## Zr₂CuNaF₁₁ (P1̄, No. 2)
r2SCAN meta-GGA results
bulk modulus K: 39 GPa

## BaGe3 (P63/mmc)
r2SCAN meta-GGA results
bulk modulus K: 36 GPa

## MgTeF6 (R-3)
r2SCAN meta-GGA results
bulk modulus K: 18 GPa

## Al₃Cu₂Y (P6/mmm, No. 191)
r2SCAN meta-GGA results
bulk modulus K: 108 GPa

## Al₃NiZr₂ (R3̄m, No. 166)
r2SCAN meta-GGA results
bulk modulus K: 131 GPa

## CaSc2Te4 (P2/m)
r2SCAN+rVV10 results
bulk modulus K: 40 GPa

## Mo₂Nb₆Ta (C2/m, No. 12)
r2SCAN meta-GGA results
bulk modulus K: 195 GPa

## C30H24CoN8O10 (P-1)
r2SCAN+rVV10 results
bulk modulus K: 29 GPa

## Fe₅V₃ (Cmmm, No. 65)
r2SCAN meta-GGA results
bulk modulus K: 143 GPa

## Fe₂O₅P (C2/c, No. 15)
r2SCAN+U results
bulk modulus K: 166 GPa

## CuZrGe₂ (P4/nmm, No. 129)
r2SCAN meta-GGA results
bulk modulus K: 126 GPa

## InBi₂S₄Cl (C2/m, No. 12)
r2SCAN+rVV10 results
bulk modulus K: 49 GPa

## lacunar spinel V₄AlS₈ (F4̄3m, No. 216)
r2SCAN meta-GGA results
bulk modulus K: 82 GPa

## CuSiO₃ (Pmma, No. 51)
r2SCAN+rVV10 results
bulk modulus K: 61 GPa

## Ti2NbN3 (Immm)
r2SCAN meta-GGA results
bulk modulus K: 306 GPa

## Cu₂Zr₂Si₃ (Cmcm, No. 63)
r2SCAN meta-GGA results
bulk modulus K: 153 GPa

## Hg2Ta2O7 (Fd-3m)
r2SCAN meta-GGA results
bulk modulus K: 177 GPa

## AlBiSr₂S₅ (Cmc2₁, No. 36)
r2SCAN meta-GGA results
bulk modulus K: 48 GPa

## HfZrB4 (P6/mmm)
r2SCAN meta-GGA results
bulk modulus K: 250 GPa

## SnAg₉Mg₂ (P4/mmm, No. 123)
r2SCAN meta-GGA results
bulk modulus K: 88 GPa

## SnY₆Se₂S₃ (C2/m, No. 12)
r2SCAN meta-GGA results
bulk modulus K: 82 GPa

## Zn₂Mg₆Sr (P4/mmm, No. 123)
r2SCAN meta-GGA results
bulk modulus K: 40 GPa

## InNiHo (P6̄2m, No. 189)
r2SCAN meta-GGA results
bulk modulus K: 96 GPa

## SrCu2SeS (Cmcm)
r2SCAN meta-GGA results
bulk modulus K: 70 GPa

## Ta₃TiMg₄N₈ (R3̄m, No. 166)
r2SCAN meta-GGA results
bulk modulus K: 229 GPa

## BiHgSb (P2₁/m, No. 11)
r2SCAN+rVV10 results
bulk modulus K: 17 GPa

## Sc(ClO₄)₂(OH)·H₂O (P2₁/c, No. 14)
r2SCAN+rVV10 results
bulk modulus K: 21 GPa

## NiSi (Pmmn)
r2SCAN meta-GGA results
bulk modulus K: 185 GPa
expt.: bulk modulus = 162 GPa (powder, 300 K, diamond anvil cell XRD to 44 GPa)

## GaZn₃Ir₂Ca₂ (Cm, No. 8)
r2SCAN meta-GGA results
bulk modulus K: 56 GPa

## Cu₃Si (Pmmm, No. 47)
r2SCAN meta-GGA results
bulk modulus K: 157 GPa

## Sn₃InAg₄Ba₂ (P4̄m2, No. 115)
r2SCAN meta-GGA results
bulk modulus K: 53 GPa

## Zn₄Ag₈Sr (I4/mmm, No. 139)
r2SCAN meta-GGA results
bulk modulus K: 86 GPa